Te2As2Se, Bi replacing Te in a sheet, substituted fraction x = 1/24 | DFT (r2SCAN) (remark: doubtful: the cells may differ in a second way, such as a distortion that only some of them made, so their differences needn't come from the stated change) | unit cell dimension a: 3.965 Å | geometric thickness (center to center of the outermost atoms): 7.162 Å | change in the in-plane area per atom: 0.030 %
CrCoP (space group Pnma), Se substituting for P, 1 in 8 | DFT-PBEsol | unit cell dimension a: 5.675 Å | unit cell dimension b: 3.498 Å | c: 6.633 Å | doped-site bond distance d_avg, averaged over the 9 nearest neighbours: 2.396 Å | ΔV_atom/V_atom: 2.495 %
ordered Hf0.5Zr0.5Ir2Zn (space group P4/mmm), Ti replacing Zr, substituted fraction x = 1/4 | DFT (r2SCAN) | unit cell dimension a: 4.427 Å | c: 6.256 Å | doped-site bond distance d_avg, averaged over the 8 nearest neighbours: 2.651 Å | ΔV_atom/V_atom: -1.280 %
Ni5Cu6 (space group C2/m) | DFT-PBEsol | unit cell dimension a: 12.66 Å | unit cell dimension b: 3.506 Å | c: 5.561 Å | crystallographic density D_x: 9.418 g/cm3 | mean NN distance: 2.457 Å | cell angle beta (conventional cell): 105.5 degrees
Ca2MgO3 (space group P-3m1), S replacing O (next to 3 Ca and 3 Mg), substituted fraction x = 1/12 | hybrid DFT (HSE06) | unit cell dimension a: 3.336 Å | c: 8.122 Å | doped-site bond distance d_avg, averaged over the 6 nearest neighbours: 2.488 Å | ΔV_atom/V_atom: 6.465 %
La7Ni16 (space group Fmm2), Co substituting for Ni (6-fold site), 1 in 32 | DFT (r2SCAN) | unit cell dimension a: 10.27 Å | unit cell dimension b: 10.29 Å | c: 14.35 Å | doped-site bond distance d_avg, averaged over the 6 nearest neighbours: 2.477 Å | ΔV_atom/V_atom: -0.139 %
CsAgCl3 (space group I4/mmm) | DFT (r2SCAN) | unit cell dimension a: 7.248 Å | c: 10.63 Å [experiment: a = 7.222, c = 10.824 Å (diffraction)]
VW4O12 (space group I4/mmm) | DFT (r2SCAN) | unit cell dimension a: 7.528 Å | c: 7.264 Å
CrTi2ZrN4 (space group P4/mmm), Sn replacing Zr, substituted fraction x = 1/4 | DFT-PBEsol | unit cell dimension a: 4.289 Å | c: 4.307 Å | doped-site bond distance d_avg, averaged over the 6 nearest neighbours: 2.121 Å | ΔV_atom/V_atom: 0.137 %
Zr3Ti5Si8 (space group Pm), Ag substituting for Ti (site 5 of 5), 10% Ag | DFT (r2SCAN) | unit cell dimension a: 6.742 Å | unit cell dimension b: 3.700 Å | c: 10.30 Å | doped-site bond distance d_avg, averaged over the 7 nearest neighbours: 2.748 Å | ΔV_atom/V_atom: 1.012 %
Ga3B4P7 (space group I-4m2), Al replacing B (site 1 of 2), 25% Al doping | hybrid DFT (HSE06) | unit cell dimension a: 3.535 Å | c: 36.50 Å | doped-site bond distance d_avg, averaged over the 4 nearest neighbours: 2.302 Å | ΔV_atom/V_atom: 8.618 %
RbSbS2 (space group P-1), N substituting for S (site 4 of 4), 1 in 16 | hybrid DFT (HSE06) | unit cell dimension a: 6.684 Å | unit cell dimension b: 6.652 Å | c: 12.02 Å | mean nearest-neighbor distance d_NN of the dopant site: 2.027 Å | ΔV_atom/V_atom: -0.342 %